DFT results

Calculations on rhombohedral Al6C3N2 (R-3m) (-0.5% uniaxial strain parallel to [1-100]) with MACE-MPA-0 (machine-learned potential) yield a mean atomic volume of 12 A^3/atom. Experiment gives unstrained Al6C3N2 (R-3m) a volume of 11.08 Å³/atom (diffraction).